Experiment gives MgSiO3 (enstatite, Pbca) a band gap of 8.8 eV (300 K, normal-incidence specular reflectance). r²SCANh predicts that MgSiO3 in C2/m has a theoretical Eg (direct) of 6.724 eV.
MS2 gives ordered CdS0.2Te0.8 in Imm2 a theoretical Eg (direct) of 0.776 eV.
DFT-HSE06 gives InGa5As3Sb3 in P3m1 (+2.4% biaxial strain in the (0001) plane) a theoretical Eg (direct) of 0.191 eV, an energy relative to the unstrained structure of 12.40 meV atom⁻¹ and an average in-plane stress (tensile positive) of 2.981 GPa.
In experiments on unstrained SiC (cubic, F-43m), the smallest direct gap is 6.0 eV (300 K). PBE0 predicts that SiC in Imm2 (under biaxial strain of +1.5% in the (010) plane) has a theoretical Eg (direct) of 3.299 eV.
RS-DDH+SOC predicts that Y2Sc3In2N7 in R3m has a theoretical Eg (direct) of 2.141 eV.
r²SCAN+rVV10 predicts that AlBr2I in P-1 (2 GPa) has a theoretical Eg (direct) of 4.159 eV.
B3LYP predicts that ordered Mg0.5Zn0.5Se0.25Te0.75 in Cm (in the Mg2Zn2STe3 lattice) has a theoretical Eg (direct) of 2.654 eV.
DFT-HSE06 gives InGa3AlN5 in R3m (+1.6% biaxial strain in the (0001) plane) a theoretical Eg (direct) of 1.959 eV, an energy relative to the unstrained structure of 7.630 meV atom⁻¹ and an average in-plane stress (tensile positive) of 6.230 GPa.
In the lab, HfSe2 (P-3m1) shows a smallest direct gap of 2.02 eV (1T, reflectivity). DFT-HSE06 gives 1T-HfSe2 a theoretical Eg (direct) of 2.249 eV.
When Ba2In2O5 (Ima2) is measured, the optical gap is 2.94 eV (at an unstated temperature, by diffuse reflectance spectroscopy, on a polycrystal). DFT (LDA) gives Ba2In2O5 in P21/c a theoretical Eg (direct) of 1.952 eV.
DFT-HSE06 predicts that ordered Hg0.5Zn0.5Se in Cm (2 GPa) has a theoretical Eg (direct) of 1.009 eV.
Experimentally, unstrained CaF2 (Fm-3m) has a smallest direct gap of 12.1 eV (far-UV reflectance). DFT-HSE06 predicts that CaF2 in Fm-3m (+2% axial strain along [110] at fixed cross-section) has a theoretical Eg (direct) of 9.541 eV.
RS-DDH+SOC predicts that Ba3Lu2Se6 in I4/mmm has a theoretical Eg (direct) of 2.307 eV.
WC gives NaSe in Cmce a theoretical Eg (direct) of 1.018 eV.
DFT-r2SCAN predicts that rock-salt CaTe in Fm-3m (at 1.5 GPa) has a theoretical Eg (direct) of 3.011 eV.
DFT-HSE06 predicts that Cs2RbTlCl4 in I4/mmm (+2% strain applied along the [001] axis) has a theoretical Eg (direct) of 4.984 eV, an energy relative to the unstrained structure of 1.343 meV atom⁻¹ and an applied uniaxial stress (σ > 0 for tension) of 0.513 GPa.